Computed values

Within r²SCAN, Ba2CaSe3 (barium calcium selenide) [P-3m1, no. 164] (with the lattice vectors of Ba2CaS3) is found to have an average nearest-neighbor distance of 3.060 Å and an average of the 6 shortest interatomic distances from the Se site of 3.097 Å.

Within v2-sregTM, TiOsPb [Cmcm] is found to have a N(E) within ~0.4 eV of EF of 0.652 states/eV per atom.

Within MS-PBEl, ZrTaMo2S8 (zirconium tantalum molybdenum sulfide) [Pmm2, no. 25] is found to have a N(E) within ~0.4 eV of EF of 0.480 states/eV per atom.

Within HSE, Ag2AlGaO4 (silver aluminum gallium oxide) [C2/m, no. 12] is found to have a calculated bandgap energy of 2.49 eV.

Within GGA-PBEsol, RbAg3I6 (rubidium silver iodide) [Cmmm, no. 65] (at p = 6 GPa) is found to have a volume per atom of 29.4 Å³/atom.

Within vdW-DF2, CdTe (cadmium telluride) [P63/mmc, no. 194] (at p = 4 GPa) is found to have a volume per atom of 34.5 Å³/atom. In the lab, CdTe (F-43m) at ambient pressure shows a volume of 34.01 Å³/atom (diffraction).

Within HSE, PtSe [R-3m] is found to have a N(E) within ~0.2 eV of EF of 0.412 states/eV per atom and an average Fermi velocity of 7.998 10⁵ m/s.

Within MACE-MPA-0 (machine-learned potential), rock-salt TaC [Fm-3m, no. 225] (biaxially strained by +1.6% in the (001) plane, cell otherwise fixed) is found to have a minimum optical phonon frequency ω_min at the Γ point (imaginary modes negative) of 384.8 cm⁻¹.

Within TM, the Sc-Co-Al-Ga compound ScCoAlGa [Cmc21, no. 36] is found to have a N(E) within ~0.2 eV of EF of 0.689 states/eV per atom.

the Ta-Mo compound TaMo [C2/m, no. 12] was studied in HSEsol, where its calculated bandgap energy equals 0.00 eV.

Within r2SCAN+rVV10, the Pd-Ga compound Pd3Ga [P63/mmc, no. 194] is found to have a N(E) within ~0.2 eV of EF of 0.790 states/eV per atom.

the Zr-Pt-Mg compound ZrPt2Mg [P42/mmc, no. 131] was studied in HSE, where its N(E) within ~0.4 eV of EF equals 0.460 states/eV per atom.

Within HSE, ZrNi4Zn2Ge (zirconium nickel zinc germanide) [P4/mmm, no. 123] is found to have a N(E) within ~0.2 eV of EF of 0.259 states/eV per atom.

Cs4Ca2Cl4IBr3 [Amm2, no. 38] ([010] axis strained uniaxially by -0.5%) was studied in GGA-PBEsol (remark: doubtful), where its harmonic average of the effective mass of holes over crystal directions equals 1.600 mₑ.

Within MS0, the Ti-Mn-Pd-Cd compound TiMnPdCd [Pmmm, no. 47] ((010)-plane biaxial strain: -0.75%) (remark: doubtful) is found to have a net magnetic moment μ of 0.39 Bohr magnetons per atom.

Within CHGNet 0.3.0 (machine-learned potential), Nb2NiPt [P2/m] (remark: doubtful: this method may have relaxed the cell to another structure than the given one) is found to have a volume per atom of 15.9 Å³/atom.

L12 Ni3Sn [Pm-3m] (-0.5% biaxial strain in the (001) plane) was studied in optB88-vdW (remark: doubtful: the average over energy may be far from the value at the Fermi level itself, and can even change the other way), where its N(E) within ~0.2 eV of EF equals 0.730 states/eV per atom.

C6H3F3 [C2/c] (at 3 GPa) was studied in r2SCAN+D3(BJ), where its volume per atom equals 9.1 Å³/atom. In experiments on C6H3F3 (C2/c) at ambient pressure, the volume is 11.65 Å³/atom (233 K, diffraction).

the Fe-Pt-Ga compound FePt2Ga [I4/mmm, no. 139] ([001] axis strained uniaxially by -2%) was studied in OFR2, where its N(E) within ~0.2 eV of EF equals 0.476 states/eV per atom, its average Fermi velocity equals 4.660 10⁵ m/s, its spin polarization near EF equals -53.57 % and its maximum local spin moment equals 2.964 μB.

NiPtSi4 (nickel platinum silicide) [P21212, no. 18] was studied in GGA-PBEsol, where its minimum optical phonon frequency ω_min at the Γ point (imaginary modes negative) equals 67.04 cm⁻¹.

Ti4MoWSe2Te10 [Cm, no. 8] ([010] axis strained uniaxially by -2%) was studied in rVV10, where its N(E) within ~0.4 eV of EF equals 0.802 states/eV per atom, its strain energy per atom equals 2.210 meV/atom and its uniaxial normal stress (compression negative) equals -1.417 GPa.

Within r²SCAN, Mg3Ag2P2S [P4/mmm, no. 123] (at p = 16 GPa) is found to have a cell length a of 3.694 Å, a lattice constant c of 9.109 Å, a crystallographic density Dx of 5.113 g/cm^3, an average nearest-neighbor distance of 2.506 Å, a minimum distance from Ag to its nearest neighbors of 2.612 Å and a d_max from Ag to its first coordination shell of 2.880 Å.

Within TASK, Ca3Ga2O6 (calcium gallium oxide) [I4/mmm, no. 139] is found to have a calculated minimum direct band gap of 4.038 eV.

Within GGA-PBEsol, ZnPb3O4 [Amm2] is found to have a CBM effective mass of 0.52 mₑ.

Within r²SCAN, CoPtPdSi3 (cobalt platinum palladium silicide) [P4mm, no. 99] is found to have a volume per atom of 12.9 Å³/atom.

Within GGA-PBEsol, the Eu-Mg compound EuMg5 [P6/mmm, no. 191] is found to have a bulk elastic modulus of 32 GPa.

Within GGA-PBEsol, Ag2ReF6 [P-3m1] is found to have a maximum local spin moment of 2.315 μB.

Si5C [P2/m, no. 10] ((001)-plane biaxial strain: -2.25%) was studied in DFT-LDA, where its calculated bandgap energy equals 0.00 eV.

Within HSE, Ce3Te4 [I-43d] is found to have a net magnetic moment μ of 0.57 Bohr magnetons per atom.

Within HSE, Co4Fe3Ni [P-4m2] is found to have a N(E) within ~0.2 eV of EF of 0.346 states/eV per atom, a spin polarization near EF of -51.68 % and a maximum local spin moment of 3.117 μB.

Within rev-vdW-DF2, RuO4 (ruthenium oxide) [C2/c, no. 15] ((001)-plane biaxial strain: -2%) is found to have a volume per atom of 14.8 Å³/atom.

Within vdW-DF2, the Mg-Pd-Ga compound MgPd6Ga [P4/mmm, no. 123] is found to have an enthalpy of formation of -0.42 eV per atom.